Calculated properties

With MS-PBEl, we obtain for IrMoNi3Rh3 [P-4m2] a density of states within about 0.4 eV of the Fermi energy of 1.360 states/eV per atom.
With PBEsol, we obtain for In3Te2 [R-3m] a V/N of 29.7 Å³ per atom.
Calculations on the (110) surface of monoclinic V6C5 [C2/m] (4.2 Å film) with vdW-DF2 (remark: doubtful: it includes the strain energy of another functional's geometry) yield a surface energy γ of 2.50 J/m^2.
Calculations on Co4Fe [P-3m1] with PBEsol yield an a of 2.453 Å, a unit-cell edge length c of 20.16 Å, a calculated density of 9.215 g/cm³, an average nearest-neighbour interatomic distance of 2.438 Å and a shortest interatomic distance d_min of 2.429 Å.
With HSE06, we obtain for the (010) facet of As2SSc3 [Immm] (10.7 Å thick film) a work function Φ of 3.34 eV.
With rSCAN, we obtain for the neutral Cu interstitial in antifluorite GeMg2 [Fm-3m] (in the germanium-rich limit, using a cell of 24 atoms) a defect formation enthalpy ΔHf of 1.15 eV.
Calculations on a (010) film of NiV2Se4 (about 8 Å thick, with Te for the outermost Se) with optPBE-vdW yield a work function Φ of 4.97 eV.
Calculations on a neutral La vacancy in LaAlGeO5 [C2/c] (32-atom cell, from the pure elements) with PBEsol yield a defect formation enthalpy ΔHf of 12.98 eV.
Calculations on the (10-10) surface of Ga2AlAs3 [P31m] (6.0 Å film) with HSE06 yield a VBM depth below vacuum of 5.81 eV.
With LDA, we obtain for Hf at a substitutional site in Li [Immm] (site fraction 1/48) a density of states within about 0.4 eV of the Fermi energy of 0.531 states/eV per atom.
With r2SCAN, we obtain for the (110) facet of CoFeMnTi [F-43m] (4.0 Å thick film) (remark: doubtful) a total magnetic moment per atom of 1.53 μ_B/atom.
Calculations on the (311) facet of MoO2 [Fm-3m] (8.9 Å thick film) with r2SCAN yield an electron affinity of 4.06 eV.
Calculations on GaNiO3 [R-3] with r2SCAN yield a VRH shear modulus G of 96.71 GPa, a polycrystalline Young's modulus (Hill) of 253.1 GPa, a maximum local spin moment of 0.883 μ_B, a Poisson's ratio (Hill) of 0.309, a vL (polycrystal) of 7.480 km/s and a transverse sound velocity vt of the polycrystalline aggregate of 3.936 km/s.
Calculations on the (101) facet of CoCu2Sc3 [P4/mmm] (9.0 Å thick film) with MS-B86bl (remark: doubtful: it includes the strain energy of another functional's geometry) yield a surface energy γ of 1.77 J/m^2.
Calculations on CoNiPt2 [P4/mmm] with PBEsol (remark: doubtful) yield a spin-orbit-induced magnetic anisotropy energy (positive for an easy axis) of 0.826 meV per atom and a volumetric magnetocrystalline anisotropy Kmc (positive for easy axis, negative for easy plane) of 10.26 MJ/m³.
With HSE06, we obtain for the neutral H interstitial in AlHf2Nb [Cmcm] (32-atom host supercell, chemical potentials taken from the elemental phases) (remark: doubtful: it includes the strain energy of another functional's geometry) a defect formation enthalpy ΔHf of -0.15 eV.
Calculations on an Ir atom occupying a Nb lattice site in monoclinic LaNbO4 (site fraction 1/4) with TASK yield a net spin magnetization integrated over the cell of 2.002 μ_B and a maximum local spin moment of 1.188 μ_B.
With AM05+SOC, we obtain for B substituting for Ge in clinopyroxene MgGeO3 [C2/c] (25% B) a calculated largest Eg near the Fermi energy of 2.867 eV and a calculated occupied-unoccupied gap of 0.374 eV. In experiments on undoped MgGeO3 (Pbca), the optical gap is 5.68 eV (polycrystal, 295 K, diffuse reflectance).
With HSEsol, we obtain for the (0001) surface of Co3PtNi3 [P63/m] (10.2 Å film) a total magnetic moment per atom of 1.32 μ_B/atom.
Calculations on ZrIr2Co [C2/m] with PET-OMat-S (machine-learned potential) yield a V/N of 14.9 Å³ per atom.
With PBEsol, we obtain for a neutral As vacancy (site 3 of 3) in La2Pd3AuAs4 [P-4m2] (30-atom cell) a density of states within about 0.4 eV of the Fermi energy of 0.414 states/eV per atom.
Calculations on V2Fe [P-3m1] with PET-OMat-S (machine-learned potential) yield a lowest zone-centre optic mode frequency (negative when imaginary) of 228.3 cm-1.
Calculations on a neutral O interstitial in Ag2CuFeO4 [P2/m] (32-atom simulation cell) with r2SCAN (remark: doubtful) yield a calculated occupied-unoccupied gap of 0.000 eV.
Calculations on CoRuSc2 [P4/mmm] with HSE06 (remark: doubtful) yield a ⟨vF⟩ of 7.711 10⁵ m/s.
With r2SCAN, we obtain for Mn substituting for Al (site 2 of 3) in Ga4Al3N7 [Cm] (16.7% Mn) (remark: doubtful) a calculated largest Eg near the Fermi energy of 1.297 eV.
With HSE06, we obtain for the (100) facet of LaP2Rh2 [I4/mmm] (4.1 Å thick film) a density of states within about 0.2 eV of the Fermi energy of 0.622 states/eV per atom.
Calculations on the (10-10) surface of CrRh2 [P-62m] (18.4 Å film) with PBEsol yield a work function Φ of 4.91 eV.
Calculations on the (001) facet of BCa2FN2 [Pnma] (14.9 Å thick film) with r2SCAN yield an average nearest-neighbour interatomic distance of 1.795 Å, a film thickness t from the outermost nuclear positions of 16.18 Å and a shortest interatomic distance d_min of 1.323 Å.
With HSE06+D3(BJ), we obtain for a sheet of HfSbSe4 [C2/m] (1 layer) (remark: doubtful: it includes the strain energy of another functional's geometry) a formation energy from the elements of -0.67 eV atom⁻¹.
With HSE06, we obtain for the (11-20) surface of Pb2STe [R3m] (8.5 Å film) a surface energy γ of 0.22 J/m^2.
Calculations on a Fe atom occupying a Pt lattice site (next to 12 Pt) in CrPt7 [Fm-3m] (x_Fe = 14.3%) with PBEsol+DMFT yield a largest persistent d-electron local moment in the paramagnet of 3.269 μ_B and a largest instantaneous d-electron local moment of 3.577 μ_B.
With PBEsol, we obtain for the (11-20) facet of Ta2W3 [R-3m] (9.0 Å thick film) a work function Φ of 4.79 eV.